Simulation summary

According to r2SCAN, rhombohedral AsSr₂ in R3̄m, rhombohedral has a cell volume per atom of 45.1 Å3/atom.
At the r2SCAN level, LiCuPt2O6 in Cm shows a cell volume per atom of 14.6 Å3/atom.
At the r2SCAN+rVV10 level, tetragonal Bi₂EuPd₂ in P4/nmm, tetragonal shows a cell volume per atom of 24.6 Å3/atom.
At the r2SCAN+D4 level, orthorhombic Cl₂S₂ in Fdd2, orthorhombic shows a cell volume per atom of 29.8 Å3/atom.
At the r2SCAN+rVV10 level, monoclinic AsBTe₃ in Pc, monoclinic shows a cell volume per atom of 32.7 Å3/atom.
At the r2SCAN level, rhombohedral C₂O₆RbSc in R3̄m, rhombohedral (NM calculation) shows a cell volume per atom of 13.4 Å3/atom.
At the r2SCAN level, hexagonal AcBr₃ in P6₃/m, hexagonal shows a cell volume per atom of 34.2 Å3/atom. When it is measured, the volume is 33.06 Å³/atom (diffraction).
According to r2SCAN, BeSiO3 in Ibam has a cell volume per atom of 11.4 Å3/atom.
At the PBE level, hexagonal Pd₂SmSn in P6₃/mmc, hexagonal shows a cell volume per atom of 21.2 Å3/atom.
According to r2SCAN+rVV10, orthorhombic As₂Cs₂Si in Ibam, orthorhombic has a cell volume per atom of 35.0 Å3/atom. In experiments on As2Cs2Si (Ibam), the volume is 35.06 Å³/atom (diffraction).
At the PBE level, tetragonal Cs₂Cu₂Se₄Ti in P4₂/mcm, tetragonal shows a cell volume per atom of 28.4 Å3/atom. As measured, it has a volume of 27.08 Å³/atom (153 K, diffraction).
According to r2SCAN+rVV10, K2OsI6 in P21/c has a cell volume per atom of 37.2 Å3/atom.
At the r2SCAN level, Zr3O in P-31m shows a cell volume per atom of 18.1 Å3/atom. Experiment gives Zr3O (R-3c) a volume of 17.83 Å³/atom (diffraction).
According to r2SCAN, tetragonal Heusler GaMnPt₂ has a cell volume per atom of 14.6 Å3/atom.
At the r2SCAN+rVV10 level, monoclinic Se₄TiTl₄ in P2₁/c, monoclinic shows a cell volume per atom of 30.3 Å3/atom.
At the r2SCAN level, monoclinic C₄S₄U₁₁ in C2/m, monoclinic shows a cell volume per atom of 18.3 Å3/atom.
According to r2SCAN+rVV10, triclinic Al(OH)F₂·H₂O in P1̄, triclinic has a cell volume per atom of 8.4 Å3/atom.
At the HSE06+D3 level, orthorhombic LiO₆OsW in Pbcn, orthorhombic shows a cell volume per atom of 10.6 Å3/atom.
At the r2SCAN level, MnP in P4/nmm shows a cell volume per atom of 19.6 Å3/atom. Experimentally, MnP (Pnma) has a volume of 12.34 Å³/atom (diffraction).
At the r2SCAN level, orthorhombic BeMgO₂ in Pna2₁, orthorhombic shows a cell volume per atom of 9.0 Å3/atom.
At the r2SCAN level, rhombohedral Br₂GeLaY in R3m, rhombohedral shows a cell volume per atom of 32.4 Å3/atom.
At the PBE level, tetragonal Rh₄Sn in I4/m, tetragonal shows a cell volume per atom of 15.2 Å3/atom.
According to r2SCAN, hexagonal GaMnNb in P6̄2m, hexagonal has a cell volume per atom of 15.7 Å3/atom.
According to r2SCAN, trigonal AcO₆SbSi in P312, trigonal has a cell volume per atom of 13.2 Å3/atom.
According to r2SCAN+rVV10, MnTe2 in Pnnm has a cell volume per atom of 27.7 Å3/atom. In experiments on MnTe2 (Pa-3), the volume is 27.89 Å³/atom (diffraction).
According to r2SCAN, cubic SiTcTi₂ in Fm3̄m, cubic has a cell volume per atom of 14.5 Å3/atom.
At the r2SCAN level, LiMnCrF6 in P-31c shows a cell volume per atom of 11.1 Å3/atom.
At the r2SCAN+rVV10 level, hexagonal GaN₃Sr₃ in P6₃/m, hexagonal shows a cell volume per atom of 18.9 Å3/atom. When GaN3Sr3 (P63/m) is measured, the volume is 19.25 Å³/atom (235 K, diffraction).
At the r2SCAN level, hexagonal ErSi₃W in P6₃/mmc, hexagonal shows a cell volume per atom of 17.2 Å3/atom.
According to r2SCAN, Sc4Zr2Ru2Al in Immm has a cell volume per atom of 20.7 Å3/atom.
At the r2SCAN level, AuCu3-type ScIn3 in Pm-3m shows a cell volume per atom of 22.6 Å3/atom. Experimentally, it has a volume of 22.18 Å³/atom (diffraction).
According to r2SCAN+rVV10, trigonal Ga₂Se₃Sn in P3m1, trigonal has a cell volume per atom of 27.0 Å3/atom.